compound & space group & case & theory & remark & result & expt. \\
\hline
KAg2AsO4 & I-42m, #121 & uniaxial strain ∥ [110]: +3% & PBE & - & mean atomic volume 16 Å3/atom & unstrained KAg2AsO4 (I-42m): volume = 15.42 Å³/atom (293 K, diffraction) \\
Hf4NbC5 & I4/mmm, #139 & - & PBEsol & - & mean atomic volume 12 Å3/atom & - \\
Ti4VCN4 & R3m, #160 & - & PBE & - & cell parameter a 2.996 Å; c-axis lattice parameter 36.66 Å; calculated density 5.426 g/cm3; ⟨d_NN⟩ 2.105 Å & - \\
palladium ditelluride & Pa-3, #205 & at 2 GPa & PBE & without LO-TO splitting & highest phonon wavenumber at q = 0 (without LO–TO splitting) 163 cm⁻¹ & - \\
LaY3O6 & R3, #146 & (0001) plane strained biaxially by +2.4% & PET-OMat-S (machine-learned potential) & - & elastic strain energy 14.84 meV per atom; avg. in-plane stress (+ = tension) 6.465 GPa & - \\
GaNbC2 & P6_3mc, #186 & ε_biax = +3% in the (11-20) plane, all other strains zero & WC & - & elastic strain energy 24.63 meV per atom; avg. in-plane stress (+ = tension) 9.286 GPa & - \\
FeCoMn2 & F-43m, #216 & - & PET-OMat-S (machine-learned potential) & - & mean atomic volume 11 Å3/atom & - \\
Ni3AgCuIn & P-6m2, #187 & at 2.5 GPa & PBEsol & - & density of states N(E) averaged over approximately E_F ± 0.2 eV 0.631 states/eV per atom & - \\
AuFeV2O7 & C2 & - & PBE & - & shortest center-to-vertex distance in the V coordination polyhedron 1.682 Å; longest V bond length in the first coordination shell 1.805 Å & - \\
HfAgGa2 & P4/mmm & - & r²SCAN & - & density of states N(E) averaged over approximately E_F ± 0.2 eV 0.296 states/eV per atom; Fermi-surface average of v_F 7.687 10⁵ m/s & - \\
Cr6Fe6B & Fd-3m, #227 & - & PBE & - & magnetization M 0.3 μ_B/atom & - \\
NbW3S7Se & Pm, #6 & uniaxially strained by +2% along [100], zero transverse strain & PBEsol & - & density of states N(E) averaged over approximately E_F ± 0.4 eV 0.229 states/eV per atom & - \\
Nb5N6 & P6_3/mcm, #193 & (11-20) plane strained biaxially by +2% & LDA & doubtful & density of states N(E) averaged over approximately E_F ± 0.4 eV 0.300 states/eV per atom & - \\
ordered Sc0.5Al0.5N & C2/m, #12 & - & HSEsol & - & calculated minimum direct band gap 3.443 eV & - \\
Nb2V2WMo & C2/m, #12 & - & PBE & without LO-TO splitting & highest phonon wavenumber at q = 0 (without LO–TO splitting) 387 cm⁻¹ & - \\
VNbO4 & P2_1/c, #14 & moments aligned ferromagnetically & PBE & - & density of states N(E) averaged over approximately E_F ± 0.4 eV 0.425 states/eV per atom; spin polarization near the Fermi level 82.50 %; largest local magnetic moment (spin contribution) 1.688 μ_B & - \\
IrCo5 & Amm2, #38 & at 6 GPa & vdW-DF & - & density of states N(E) averaged over approximately E_F ± 0.2 eV 1.103 states/eV per atom; spin polarization near the Fermi level -21.05 %; largest local magnetic moment (spin contribution) 1.709 μ_B & - \\
ordered Mg0.5Zn0.5 & Pm-3m, #221 & at 7.5 GPa & r²SCAN & - & density of states N(E) averaged over approximately E_F ± 0.2 eV 0.274 states/eV per atom; Fermi-surface average of v_F 13.02 10⁵ m/s & - \\
Nb2W2Mo & C2/m, #12 & (001) plane strained biaxially by -1% & LDA & - & density of states N(E) averaged over approximately E_F ± 0.2 eV 0.512 states/eV per atom; elastic strain energy 3.784 meV per atom; avg. in-plane stress (+ = tension) -3.441 GPa & - \\
orthorhombic NiGe & Pnma & -1.6% uniaxial strain along [100] & PBE & - & mean atomic volume 14 Å3/atom & unstrained NiGe (Pnma): volume = 13.40 Å³/atom (diffraction) \\
Sc2LuAlO6 & P-6m2 & at 1.5 GPa & r²SCAN & - & mean atomic volume 12 Å3/atom & - \\
In4GaSb5 & Imm2 & -1.2% uniaxial strain along [001] & PBE & - & mean atomic volume 35 Å3/atom & - \\
AlB2N3 & Cmc2_1, #36 & - & PBE & - & calculated minimum direct band gap 4.413 eV & - \\
alpha-PbSnF4 & P4/nmm & - & r²SCAN+rVV10 & - & ΔH_f -2.5 eV atom⁻¹ & - \\
Sn2CGe & P3m1 & +2% uniaxial strain along [0001] & PBE & - & cell parameter a 3.935 Å; c-axis lattice parameter 6.847 Å; calculated density 5.825 g/cm3; ⟨d_NN⟩ 2.360 Å; shortest center-to-vertex distance in the Ge coordination polyhedron 2.584 Å; longest Ge bond length in the first coordination shell 2.731 Å & - \\
α-MgCl2 & R-3m & - & r²SCAN+D3(BJ)-ATM & - & mean atomic volume 22 Å3/atom & volume = 21.88 Å³/atom (diffraction) \\
HfSe2 & P42/nmc & - & CHGNet 0.3.0+D3(BJ) (machine-learned potential) & - & mean atomic volume 23 Å3/atom & - \\
Sn8C7Ge & P3m1, #156 & - & rev-vdW-DF2 & doubtful & density of states N(E) averaged over approximately E_F ± 0.4 eV 0.150 states/eV per atom & - \\
Sc2In2YN5 & Imm2, #44 & - & SevenNet-0 (machine-learned potential) & - & ΔH_f -1.0 eV atom⁻¹ & - \\
Ba2TiSnO6 & Fm-3m, #225 & ε_biax = +2.4% in the (001) plane, all other strains zero & rigid-ion Morse (force field) & without LO-TO splitting & highest phonon wavenumber at q = 0 (without LO–TO splitting) 739 cm⁻¹ & - \\
ordered InSe0.5S0.5 & - & free-standing 2D crystal, biaxial strain ε_∥ = +0.5% & PBE+D4 & doubtful & E_vac − E_VBM 6.1 eV & - \\
calcium fluoride & P4_2/mnm, #136 & (001) plane strained biaxially by +3.6% & GW (G0W0@PBEsol) & - & calculated minimum direct band gap 10.23 eV & unstrained CaF2 (Fm-3m): smallest direct gap = 12.1 eV (far-UV reflectance) \\